Computed values

[r²SCAN] Co2Al2Cu3 (space group I4mm): ρ = 7.277 g/cm^3, average distance from each atom to its closest neighbor = 2.466 Å, cell length a = 2.861 Å, lattice constant c = 20.21 Å, mean bond length between the Al site and its 12 nearest neighbours = 2.603 Å
[r²SCAN] TaVN2 (space group P-3m1): ρ = 11.04 g/cm^3, average distance from each atom to its closest neighbor = 2.143 Å, cell length a = 2.850 Å, lattice constant c = 16.67 Å, mean bond length between the V site and its 6 nearest neighbours = 2.093 Å
[HSE] YGeNO2 (space group I212121): ρ = 6.409 g/cm^3, average distance from each atom to its closest neighbor = 1.989 Å, cell length a = 5.323 Å, b lattice parameter = 5.350 Å, lattice constant c = 7.553 Å, mean bond length between the Ge site and its 6 nearest neighbours = 1.942 Å
[GGA-PBEsol] CaAg2TiSSe3 (space group P1): ρ = 4.971 g/cm^3, average distance from each atom to its closest neighbor = 2.437 Å, cell length a = 5.954 Å, b lattice parameter = 5.958 Å, lattice constant c = 6.686 Å, mean bond length between the Ti site and its 4 nearest neighbours = 2.384 Å
[GGA-PBEsol] ScFeC2 (space group Amm2): ρ = 5.061 g/cm^3, average distance from each atom to its closest neighbor = 1.771 Å, cell length a = 3.192 Å, b lattice parameter = 4.456 Å, lattice constant c = 5.759 Å, mean bond length between the Sc site and its 14 nearest neighbours = 2.608 Å
[r²SCAN] BeCuGaS3 (space group Cc): ρ = 3.854 g/cm^3, average distance from each atom to its closest neighbor = 2.158 Å, cell length a = 6.317 Å, b lattice parameter = 10.93 Å, lattice constant c = 6.317 Å, β angle of the conventional unit cell = 109.5 degrees
[GGA-PBEsol] NaCrO2 (space group C2/m): ρ = 4.444 g/cm^3, average distance from each atom to its closest neighbor = 2.084 Å, cell length a = 5.045 Å, b lattice parameter = 2.981 Å, lattice constant c = 5.594 Å, β angle of the conventional unit cell = 108.1 degrees
[r²SCAN] NbAg2 (space group P6/mmm): ρ = 9.987 g/cm^3, average distance from each atom to its closest neighbor = 2.696 Å, cell length a = 4.689 Å, lattice constant c = 2.696 Å, mean bond length between the Ag site and its 11 nearest neighbours = 2.878 Å
[r²SCAN] Ca3W2O7 (space group I4/mmm): ρ = 6.545 g/cm^3, average distance from each atom to its closest neighbor = 2.077 Å, cell length a = 3.933 Å, lattice constant c = 19.68 Å, mean bond length between the W site and its 6 nearest neighbours = 1.972 Å
[HSE] Cd4Te3S (space group Amm2): ρ = 5.224 g/cm^3, average distance from each atom to its closest neighbor = 2.705 Å, cell length a = 4.538 Å, b lattice parameter = 11.20 Å, lattice constant c = 10.81 Å, mean bond length between the Cd site and its 4 nearest neighbours = 2.777 Å
[r²SCAN] LaMoN3 (space group Ama2): ρ = 5.650 g/cm^3, average distance from each atom to its closest neighbor = 1.982 Å, cell length a = 3.955 Å, b lattice parameter = 14.33 Å, lattice constant c = 5.742 Å, mean bond length between the La site and its 6 nearest neighbours = 2.539 Å
[GGA-PBEsol] Ru4NiCu5 (space group P3m1): ρ = 10.51 g/cm^3, average distance from each atom to its closest neighbor = 2.538 Å, cell length a = 2.613 Å, lattice constant c = 20.86 Å, mean bond length between the Ru site and its 12 nearest neighbours = 2.603 Å
[r²SCAN] La2MnIr3As4 (space group P-4m2): ρ = 10.53 g/cm^3, average distance from each atom to its closest neighbor = 2.653 Å, cell length a = 4.355 Å, lattice constant c = 10.05 Å, average distance from the Ir site to its first coordination shell = 2.500 Å
[r²SCAN] Pt7Cu (space group Fm-3m), +1% biaxial strain in the (001) plane: ρ = 19.77 g/cm^3, average distance from each atom to its closest neighbor = 2.759 Å, minimum distance from Cu to its nearest neighbors = 2.759 Å, longest Cu bond length in the first coordination shell = 2.790 Å, strain perpendicular to the (001) plane = -1.270 %; vs experiment: unstrained Pt7Cu (kitagohaite, Ca7Ge type, Fm-3m): density = 19.958 g/cm³ (calculated from X-ray cell)
[r2SCAN+D3(BJ)] C18H14N2O2Se2 (space group P21/c): ρ = 1.955 g/cm^3, average distance from each atom to its closest neighbor = 1.208 Å, b lattice parameter = 10.11 Å, lattice constant c = 18.95 Å, β angle of the conventional unit cell = 90.77 degrees, mean bond length between the Se site and its 2 nearest neighbours = 1.897 Å
[r2SCAN+D3(BJ)] NbZrSe2Te2 (space group Cm): ρ = 6.367 g/cm^3, average distance from each atom to its closest neighbor = 2.693 Å, cell length a = 14.52 Å, b lattice parameter = 3.709 Å, lattice constant c = 6.446 Å, β angle of the conventional unit cell = 116.2 degrees
[r²SCAN] RbNa3Ga4H4 (space group Pm) (remark: doubtful): ρ = 3.050 g/cm^3, average distance from each atom to its closest neighbor = 1.970 Å, cell length a = 7.192 Å, lattice constant c = 7.768 Å
[r2SCAN+D3(BJ)] BGa2Sb3As6 (space group P3m1): ρ = 5.149 g/cm^3, average distance from each atom to its closest neighbor = 2.455 Å, cell length a = 3.790 Å, lattice constant c = 25.01 Å, mean bond length between the B site and its 4 nearest neighbours = 2.236 Å
[GGA-PBEsol] Rb2AgCl (space group Cmcm): ρ = 3.484 g/cm^3, average distance from each atom to its closest neighbor = 3.109 Å, cell length a = 4.754 Å, b lattice parameter = 26.72 Å, lattice constant c = 4.717 Å, average distance from the Rb site to its first coordination shell = 3.425 Å
[r²SCAN] AlBSb2 (space group R3m): ρ = 4.922 g/cm^3, average distance from each atom to its closest neighbor = 2.412 Å, cell length a = 4.033 Å, lattice constant c = 40.42 Å, average distance from the Sb site to its first coordination shell = 2.477 Å
[r²SCAN] Ru2NiSn3 (space group Cmmm): ρ = 9.127 g/cm^3, average distance from each atom to its closest neighbor = 2.658 Å, cell length a = 5.783 Å, b lattice parameter = 9.092 Å, lattice constant c = 4.269 Å, mean bond length between the Ru site and its 10 nearest neighbours = 2.728 Å
[r²SCAN] NbIrSi (space group Pnma): ρ = 11.72 g/cm^3, average distance from each atom to its closest neighbor = 2.493 Å, cell length a = 6.436 Å, b lattice parameter = 3.789 Å, lattice constant c = 7.282 Å, mean bond length between the Nb site and its 16 nearest neighbours = 3.004 Å; vs experiment: a = 6.413, b = 3.795, c = 7.277 Å (diffraction, on the paper's own axes)
[HSE] SrAg2Se2 (space group C2/c): ρ = 5.815 g/cm^3, average distance from each atom to its closest neighbor = 2.717 Å, cell length a = 4.913 Å, b lattice parameter = 16.48 Å, lattice constant c = 6.513 Å, β angle of the conventional unit cell = 92.62 degrees
[GGA-PBEsol] NbNi2Fe (space group P4/mmm): ρ = 8.874 g/cm^3, average distance from each atom to its closest neighbor = 2.455 Å, cell length a = 3.146 Å, lattice constant c = 5.032 Å, mean bond length between the Ni site and its 14 nearest neighbours = 2.719 Å
[r²SCAN] Hf3Ta2VN6 (space group P3m1) (remark: doubtful): ρ = 13.31 g/cm^3, average distance from each atom to its closest neighbor = 2.187 Å, cell length a = 3.015 Å, lattice constant c = 16.36 Å, mean bond length between the V site and its 6 nearest neighbours = 2.140 Å
[GGA-PBEsol] CaNbO2 (space group R-3m): ρ = 5.942 g/cm^3, average distance from each atom to its closest neighbor = 2.262 Å, cell length a = 3.074 Å, lattice constant c = 16.91 Å, mean bond length between the Nb site and its 6 nearest neighbours = 2.260 Å
[r²SCAN] Sr2Au6Pb (space group Fm-3m): ρ = 11.62 g/cm^3, average distance from each atom to its closest neighbor = 2.934 Å, cell length a = 9.633 Å, mean bond length between the Pb site and its 6 nearest neighbours = 2.793 Å
[r²SCAN] Sb2Al5P4As3 (space group R3m): ρ = 3.578 g/cm^3, average distance from each atom to its closest neighbor = 2.442 Å, cell length a = 3.923 Å, lattice constant c = 75.95 Å, mean bond length between the Sb site and its 4 nearest neighbours = 2.828 Å
[GGA-PBEsol] TaMnIrNi (space group Pmmm): ρ = 15.33 g/cm^3, average distance from each atom to its closest neighbor = 2.636 Å, cell length a = 3.721 Å, b lattice parameter = 3.734 Å, lattice constant c = 3.794 Å, mean bond length between the Ta site and its 12 nearest neighbours = 2.652 Å
[r²SCAN] LiZn2SbSe4 (space group I-42m): ρ = 4.646 g/cm^3, average distance from each atom to its closest neighbor = 2.520 Å, cell length a = 5.810 Å, lattice constant c = 12.19 Å, mean bond length between the Zn site and its 4 nearest neighbours = 2.476 Å
[HSE] Ag2CdSiSTe3 (space group P1), P1 order with 67% unlike pairs: ρ = 5.473 g/cm^3, average distance from each atom to its closest neighbor = 2.465 Å
[r²SCAN] Sr2IrPt3In4 (space group P-4m2), at 6 GPa: ρ = 10.84 g/cm^3, average distance from each atom to its closest neighbor = 2.776 Å, volumetric strain = -5.887 %